First-principles data

chalcopyrite CuSe₂Tl; DFT (PBEsol); volume: 25 Å³ per atom; vs experiment: volume = 24.81 Å³/atom (diffraction)
ZrV6N7 (R-3); DFT (r2SCAN); volume: 9 Å³ per atom
Al₆Au₅Pd (C2/m); MACE-MPA-0 (machine-learned potential); volume: 17 Å³ per atom
AlZr (P4/mmm), uniaxial [001] strain of -1.6%; DFT (r2SCAN); volume: 19 Å³ per atom
CoNiSi4 (R-3m), +4.5% uniaxial strain along [0001]; DFT (PBE); volume: 13 Å³ per atom
InLi₇O₄ (C2/m); DFT (PBEsol); volume: 13 Å³ per atom
CSiTaV (R3m), uniaxial [0001] strain of +1%; DFT (LDA); volume: 12 Å³ per atom
RbCl (Pm-3m), +1.2% biaxial strain in the (110) plane; DFT (PBEsol); volume: 30 Å³ per atom; vs experiment: unstrained RbCl (Fm-3m): volume = 35.60 Å³/atom (diffraction)
NaLiO2 (P3m1); DFT (r2SCAN); volume: 10 Å³ per atom
Mo₂Nb (P3̄m1); DFT (PBEsol); volume: 16 Å³ per atom
Li2MnCoP2 (P-4m2), +0.5% biaxial strain in the (001) plane; DFT (PBE); volume: 14 Å³ per atom
As₅In₈P₃ (Pm), Pm site ordering, fraction of unlike pairs = 50%; DFT (PBEsol); volume: 27 Å³ per atom